At the rev-vdW-DF2 level, an isolated sheet of α-GeS (layer number N = 1) shows an electron affinity of 3.5 eV. As measured, GeS (Pnma) has an electron affinity of 4.11 eV (photoemission ionisation energy minus band gap).

At the DFT-PBE level, the (11-20) surface of SnGe4Si (P3m1) (4.1 Å film, hydrogen-capped) shows an electron affinity of 3.3 eV.

According to DFT-PBEsol, the Mg2SiO4(010) surface (Pbam, No. 55) (film 4.4 angstroms in thickness) has an electron affinity of 2.4 eV.

According to DFT-PBE, the Ta2O5(100) surface (Cmmm, No. 65) (film 5.8 angstroms in thickness) has an electron affinity of 3.8 eV. Experimentally, Ta2O5 (phase not stated) has an electron affinity of 3.3 eV.

At the DFT-PBE level, the GaAl2As2Sb(010) surface (Cm, No. 8) (film 8.4 angstroms in thickness) shows an electron affinity of 4.0 eV.

According to DFT (LDA), the CsICl2(11-20) surface (R-3m, No. 166) (film 12.0 angstroms in thickness) has an electron affinity of 3.9 eV.

At the WC level, the InGaO3(0001) surface (R-3, No. 148) (film 4.8 angstroms in thickness) shows an electron affinity of 4.0 eV.

At the HSE06@PBE level, the (110) surface of zinc-blende ZnSe (F-43m) (18.3 Å film) shows an electron affinity of 3.9 eV. When it is measured, the electron affinity is 4.12 eV ((110) face, photoemission ionisation energy minus band gap).

At the DFT (LDA) level, the Li4AuCuSb2(11-20) surface (R3m, No. 160) (film 11.3 angstroms in thickness) shows an electron affinity of 3.4 eV.

According to SCAN, the rock salt AlN(110) surface (film 7.2 angstroms in thickness) has an electron affinity of 3.6 eV. Experiment gives AlN (wurtzite, P63mc) an electron affinity of 1.9 eV (298 K).

At the DFT (r2SCAN) level, an isolated sheet of HfZrSe2Te2 shows an electron affinity of 5.0 eV.

At the DFT (r2SCAN) level, the α-Ga2O3(0001) surface (film 6.7 angstroms in thickness) shows an electron affinity of 3.6 eV. Experiment gives Ga2O3 (β) an electron affinity of 4 eV (bulk).

According to AM05, the diamond cubic Si(001) surface (6.8-Å-thick slab passivated with hydrogen) has an electron affinity of 3.6 eV.

At the DFT-PBEsol level, a sheet of Bi5SbSe9 shows an electron affinity of 5.1 eV.

According to DFT-PBEsol, the Ga2NP(11-20) surface (R3m, No. 160) (film 3.5 angstroms in thickness) has an electron affinity of 3.3 eV.

At the DFT (r2SCAN) level, the (111) surface of C (Fd-3m) (8.2 Å film, hydrogen-capped) shows an electron affinity of 0.5 eV.

According to DFT-PBEsol, the (110) surface of zinc-blende GaP (F-43m) (11.7 Å film) has an electron affinity of 4.2 eV. As measured, it has an electron affinity of 3.74 eV ((110) face, photoemission ionisation energy less the band gap).

According to r²SCAN+rVV10, an isolated sheet of PtAsF (P3m1, No. 156) (2L) (remark: doubtful) has an electron affinity of 4.3 eV.

According to DFT-PBE, the Sr2HfTiO6(100) surface (I4/m, No. 87) (film 5.6 angstroms in thickness) has an electron affinity of 1.4 eV.

At the HSE03 level, an isolated sheet of MoS2 shows an electron affinity of 4.3 eV.

According to HSE06@PBE, the (001) surface of rock-salt YN (Fm-3m) (9.7 Å film) has an electron affinity of 2.5 eV.

According to DFT-PBE, the (11-20) surface of ZnHgTe2 (R3m) (11.3 Å film) has an electron affinity of 4.2 eV.

According to RPBE, the YAlO3(11-20) surface (R-3c, No. 167) (film 8.0 angstroms in thickness) has an electron affinity of 2.2 eV.

According to DFT-PBEsol, the Al2CS(11-20) surface (R-3m, No. 166) (film 9.6 angstroms in thickness) has an electron affinity of 4.7 eV.